orthorhombic zirconium tantalum silicide ZrTa3Si4 (Pmmm), constrained to the NbTa3Si4 lattice / PBE / average DOS within approximately ±0.2 eV of the Fermi level 0.368 states/eV per atom
NaFeSn2F11 (C2/m) / PBE+U / net magnetization 0.27 μB per atom
K2NiF4-type strontium orthostannate (I4/mmm), +1.2% equibiaxial strain in (100) / rigid-ion Morse (force field) / frequency of the lowest Γ-point optical mode (negative values denote imaginary frequencies) 85.25 cm-1
trigonal Bi5PSe3Te3 (P3m1) / rVV10 / mass per unit volume 7.381 g/cm^3 / nearest-neighbor distance averaged over all atoms 3.020 Å / a-axis lattice constant 4.319 Å / length of lattice vector c 23.62 Å / avg. NN distance at the P site (3 neighbors) 2.824 Å
trigonal lanthanum scandium aluminum oxide LaScAl2O6 (P-3m1), +0.5% equibiaxial strain in (10-10) / r2SCAN / m_e* 2.21 m_e
tetragonal Ni-Ga-Al compound Ni9GaAl2 (P4/mmm) / PBE (remark: doubtful: it includes the strain energy of another functional's geometry) / ΔH_f -0.34 eV per atom
tetragonal Ba2FeNbO6 (BFN) (P4/mmm) / PBE (remark: doubtful: it includes the strain energy of another functional's geometry) / ΔH_f -2.60 eV per atom
ordered Hf0.5Zr0.5Se2, ultrathin sheet / LDA / computed band gap E_g 0.31 eV
trigonal HfZr2Si3C6 (P31m), constrained to the HfTi2Si3C6 lattice / PBE / nearest-neighbor distance averaged over all atoms 1.908 Å / avg. NN distance at the Zr site (4 neighbors) 2.090 Å
trigonal ordered In0.25Ga0.25Al0.5N (P3m1) / LDA (remark: doubtful) / average high-frequency dielectric constant 5.788 / orientationally averaged refractive index in the long-wavelength limit 2.406
As (arsenic), ultrathin sheet / revTPSS / computed band gap E_g 0.60 eV
TiV2NbO8 (Pmmm), +1.6% uniaxial strain along [100], other dimensions held / SevenNet-l3i5 (machine-learned potential) / strain energy E_s 3.244 meV/atom / uniaxial tensile stress (negative in compression) 5.829 GPa
monoclinic hafnium niobium chromium nitride Hf3Nb3CrN7 (Cm), +1.5% equibiaxial strain in (010) / LDA / volume 10.7 A^3/atom
MnBi2Te4 (R-3m) / rev-vdW-DF2 / volume 31.6 A^3/atom; vs experimental value: volume 31.69 Å³/atom (diffraction)
orthorhombic lithium silver sulfide LiAgS2 (Pnnm), uniaxially strained by +1.5% along [001] / PET-OMAD-S (machine-learned potential) / volume 17.6 A^3/atom
BaSrTi2O6 (P4/mmm), +2.4% biaxial strain in the (100) plane / PBEsol / computed band gap E_g 1.67 eV; vs experimental value: Ba0.5Sr0.5TiO3 (alloy, Pm-3m): optical gap 3.2 eV (film, spin-coated at 8000 rpm on Si(100), annealed 850 C, reflectance Tauc plot)